Crystal & Space group & Case & Functional & Remark & Result & measured \\
\hline
NbWS$_2$Se$_2$ & Cm, #8 & - & PBE+D3(BJ) & - & cell volume per atom 19 Å³/atom & - \\
HfZr$_3$CN$_3$ & Pmmm, #47 & hafnium-site titanium, 1 of 4 replaced & PBEsol & - & density of states N(E) averaged over approximately E$_F$ ± 0.4 eV 0.313 states/eV per atom & - \\
PtPdAl$_2$ & P4/mmm, #123 & - & SevenNet-0 (machine-learned potential) & - & cell volume per atom 15 Å³/atom & - \\
In2GaTe2Se & P3m1 & Zn substituting for Ga, 1 in 4 & PBEsol & - & density of states N(E) averaged over approximately E$_F$ ± 0.4 eV 0.378 states/eV per atom & - \\
AuNiSn & I4/mmm, #139 & - & PBEsol & - & heat of formation -0.2 eV atom⁻¹ & - \\
TiPdSi$_2$(100) & Pmn2$_1$, #31 & 5.9 Å thick film & PET-OMat-S (machine-learned potential) & - & surface energy γ 1.2 J/m^2 & - \\
chalcopyrite AgAlTe$_2$ & - & silver-site mercury, 12.5% Hg doping & r2SCAN & - & unit cell dimension a 6.460 Å; c 11.96 Å; avg. dopant–NN distance (4 neighbors) 2.959 Å; ΔV$_{atom}$/V$_{atom}$ 1.711 % & - \\
ordered PtS$_{0.5}$Se$_{1.5}$ & P2/m, #10 & two-dimensional crystal, 1L nanosheet & PBE+D3(BJ) & - & calculated smallest direct gap 0.782 eV & - \\
Y4Sc4Si4O19F & P1 & - & r2SCAN & - & max. atomic spin moment m$_s$ 0.226 Bohr magnetons & - \\
Co4Pt3Pd & Pmmm & - & EAM (force field) & - & shear modulus (VRH average) 66.66 GPa; VRH-averaged elastic modulus E 182.2 GPa; VRH Poisson's ratio 0.367 & - \\
ordered Cd$_{0.5}$Zn$_{0.5}$S(11$\bar{2}$0) & P3m1, #156 & 7.9 Å thick film & PBE0@PBE & - & calculated VBM–CBM gap 4.0 eV & - \\
PtPdGe$_2$(010) & Pmc2$_1$, #26 & 6.1 Å thick film & PBEsol & - & density of states N(E) averaged over approximately E$_F$ ± 0.2 eV 0.485 states/eV per atom & - \\
MgZnSn2O6 & R3 & neutral Sn vacancy (site 2 of 2), 40-atom cell & PBE & - & total spin moment m$_s$ of the cell 4.001 Bohr magnetons; max. atomic spin moment m$_s$ 0.476 Bohr magnetons & - \\
CsSrCl$_3$(110) & Cmcm, #63 & 16.5 Å thick film & PBEsol & - & calculated VBM–CBM gap 4.8 eV & - \\
Sn$_3$Ge$_2$C$_3$ & Cmm2, #35 & - & LDA & - & density of states N(E) averaged over approximately E$_F$ ± 0.4 eV 0.319 states/eV per atom & - \\
PdAuSn$_8$(010) & C222, #21 & 11.6 Å thick film & PBE & - & surface energy γ 0.3 J/m^2 & - \\
fcc Cu(110) & - & 3.8 Å thick film & PBE & doubtful & density of states N(E) averaged over approximately E$_F$ ± 0.2 eV 0.312 states/eV per atom & - \\
CoNi$_2$Si$_6$ & Immm, #71 & silicon-site copper (next to 2 Co and 2 Ni), 1 of 24 replaced & PBEsol & - & substitution energy 0.8 eV & - \\
ordered Sn$_{0.5}$Ge$_{0.5}$(110) & F$\bar{4}$3m, #216 & 11.0 Å film with H-terminated surfaces & PET-OMAD-S (machine-learned potential) & - & γ (relative to bulk and molecular H$_2$) 0.421 J/m^2 & - \\
Mo$_2$CoS$_4$ & C2/m, #12 & - & PBE & - & cell volume per atom 15 Å³/atom & volume = 15.82 Å³/atom (diffraction) \\
ordered In$_{0.2}$Ga$_{0.8}$P & Cm, #8 & - & r2SCAN & - & effective mass of electrons 0.31 m0 & - \\
TaMoC$_2$ & P$\bar{6}$m2, #187 & - & PBEsol & - & density of states N(E) averaged over approximately E$_F$ ± 0.4 eV 0.492 states/eV per atom & - \\
GeP & C2/m, #12 & - & PBE+D3(BJ) & - & cell volume per atom 20 Å³/atom & volume = 20.75 Å³/atom (90 K, diffraction) \\
ordered Hf$_{0.6}$Zr$_{0.4}$S$_2$ & C2/m, #12 & - & r2SCAN+D3(BJ) & doubtful & effective mass of electrons 0.68 m0 & - \\
TiSb$_2$ & I4/mcm, #140 & - & LDA & - & density of states N(E) averaged over approximately E$_F$ ± 0.4 eV 0.458 states/eV per atom & - \\
MgCdSn2O6 & R3 & neutral Mg-on-Sn antisite (site 1 of 2), 40-atom cell & PBE & - & average outward breathing displacement of the defect's nearest neighbours 0.019 Å; largest atomic shift in the host crystal 0.103 Å & - \\
beta-InSe & - & - & LDA & - & heat of formation -0.5 eV atom⁻¹ & InSe (R3m): formation enthalpy = -118 kJ/mol (at 298 K) \\
NaCl-type HfC(001) & - & 4.7 Å thick film & RPBE & doubtful: it includes the strain energy of another functional's geometry & surface energy γ 1.8 J/m^2 & HfC (phase not stated): mean surface energy = 1.825 J/m² (1773 K, multiphase equilibrium) \\
WSeTe & - & Cl substituting for Se in a sheet, 1 in 12 & r2SCAN+D3(BJ)-ATM & doubtful: it includes the strain energy of another functional's geometry & substitution energy 1.0 eV & - \\
ordered Hf$_{0.25}$Ti$_{0.75}$O$_2$ & P$\bar{4}$m2, #115 & neutral vacant oxygen site (site 3 of 4), 48-atom supercell, referenced to the pure elements & PBEsol & - & E$_{form}$ 5.9 eV & - \\
SiGeC2 & P-4m2 & N substituting for C (next to 4 Si), 1 in 16 & HSE06 & - & calculated max. energy gap near E$_F$ 1.898 eV; calculated occupied-unoccupied gap 0.000 eV & - \\
MnFe(110) & Pm$\bar{3}$m, #221 & 5.9 Å thick film & r2SCAN & - & magnetic moment per atom 2.4 Bohr magnetons per atom & - \\